At the EAM (force field) level, PtNi (space group P-3m1, trigonal) shows a volume of 12.9 A^3/atom. At the SevenNet-0 (machine-learned potential) level, Ir2PtNiSi4 (space group Pm, monoclinic) (+1.2% isotropic strain within the (100) plane) shows a volume of 14.2 A^3/atom. According to DFT (PBE), ordered PtGe0.5Si0.5 (space group Pmc2_1, orthorhombic) has a volume of 16.1 A^3/atom. At the r2SCAN meta-GGA level, wurtzite CdSe (space group P63mc) (+1.5% biaxial strain in the (0001) plane) shows a volume of 29.3 A^3/atom. When unstrained CdSe (P63mc) is measured, the volume is 28.05 Å³/atom (diffraction). At the PET-OMat-S (machine-learned potential) level, SnZnTe2 (space group R-3m) shows a volume of 28.0 A^3/atom. According to DFT (PBE), InGa3AlP5 (space group R3m, rhombohedral) has a volume of 21.9 A^3/atom. At the BLYP level, Cd2Ag3In3 (space group P-6m2) shows a volume of 24.9 A^3/atom. According to r2SCAN meta-GGA, SnSi2Ge3 (space group Imm2, orthorhombic) (under uniaxial strain of +0.5% in the [001] direction) has a volume of 23.5 A^3/atom. At the DFT (PBEsol) level, Li5AgO2S (space group P4/mmm, tetragonal) (under uniaxial strain of -0.75% in the [100] direction) shows a volume of 12.8 A^3/atom. At the r2SCAN meta-GGA level, ScLuO3 (space group R3, rhombohedral) shows a volume of 12.7 A^3/atom. At the DFT (PBE) level, BaCaZr2O6 (space group P4/mmm, tetragonal) (at 2.5 gigapascals) shows a volume of 14.3 A^3/atom. According to PET-OMAD-S+D3(BJ) (machine-learned potential), cuprite (copper(I) oxide) (+3% isotropic strain within the (001) plane) has a volume of 12.2 A^3/atom. In the lab, unstrained Cu2O (Pn-3m) shows a volume of 12.97 Å³/atom (diffraction). At the MACE-MPA-0 (machine-learned potential) level, ordered InTe0.5S0.5 (space group Ima2, orthorhombic) (remark: doubtful: it relaxed to a cell whose proportions differ from the given one's by over 8%) shows a volume of 32.2 A^3/atom. According to DFT (PBEsol), Ga3AlAs3Sb (space group Pmm2, orthorhombic) has a volume of 24.2 A^3/atom. At the DFT (PBEsol) level, ZrCoNiSi2 (space group I-4m2, tetragonal) shows a volume of 13.3 A^3/atom. At the rigid-ion Morse (force field) level, SrFe2ZrO6 (space group P4/mmm, tetragonal) (at 9 gigapascals) shows a volume of 10.7 A^3/atom. According to DFT (PBEsol), Mg4SeTe3 (space group P-4m2) has a volume of 31.4 A^3/atom. At the PET-OMat-S (machine-learned potential) level, β-NbRu shows a volume of 16.1 A^3/atom. As measured, it has a volume of 16.14 Å³/atom (diffraction). At the PET-MAD-S 1.6 (machine-learned potential) level, Na3ScAs2 (space group Cmmm, orthorhombic) (remark: doubtful: it relaxed to a cell whose proportions differ from the given one's by over 8%) shows a volume of 29.6 A^3/atom. At the PET-OMat-S (machine-learned potential) level, K2CdSe2O6 (space group R-3m, rhombohedral) shows a volume of 17.1 A^3/atom. Measurements on K2CdSe2O6 (R-3m) find a volume of 16.14 Å³/atom (298 K, diffraction). At the MACE-MPA-0 (machine-learned potential) level, potassium orthostannate (space group P-1, triclinic) shows a volume of 21.2 A^3/atom. As measured, it has a volume of 19.83 Å³/atom (diffraction). According to CHGNet 0.3.0 (machine-learned potential), PbSb2O6-type strontium metaantimonate (space group P-31m, trigonal) (+1.5% isotropic strain within the (0001) plane) has a volume of 15.1 A^3/atom. In experiments on unstrained SrSb2O6 (P-31m), the volume is 14.35 Å³/atom (294 K, diffraction). According to SevenNet-l3i5 (machine-learned potential), CoCu2Al3 (space group Fmm2, orthorhombic) has a volume of 13.4 A^3/atom. At the MACE-MPA-0 (machine-learned potential) level, Pb2SnSe3 (space group P-3m1, trigonal) (at 3 gigapascals) shows a volume of 27.7 A^3/atom. According to DFT (PBEsol), bcc nickel has a volume of 10.4 A^3/atom. Measurements on Ni (Fm-3m) find a volume of 10.94 Å³/atom (293 K, diffraction). At the DFT (PBE) level, V3Cu3Sn2 (space group P-6m2, hexagonal) shows a volume of 15.3 A^3/atom. According to DFT (PBEsol), Ti3C2Si (space group P63/mmc) (+0.8% biaxial strain in the (0001) plane) has a volume of 11.9 A^3/atom. Measurements on unstrained Ti3C2Si (P63/mmc) find a volume of 11.96 Å³/atom (diffraction). At the PET-OMat-S (machine-learned potential) level, kieserite-type H2CoSeO5 (-1% isotropic strain within the (001) plane) shows a volume of 11.1 A^3/atom. According to DFT (PBEsol), HfTiIr4 (space group F-43m) has a volume of 16.0 A^3/atom. At the GFN1-xTB (tight binding) level, SnSi5C6 (space group P3m1, trigonal) shows a volume of 11.6 A^3/atom. According to PET-OMat-S (machine-learned potential), La2Ni2I (space group P-6m2) has a volume of 26.5 A^3/atom. At the DFT (PBE) level, Cu2InGaO4 (space group P-3m1, trigonal) (-2.4% isotropic strain within the (0001) plane) shows a volume of 12.4 A^3/atom.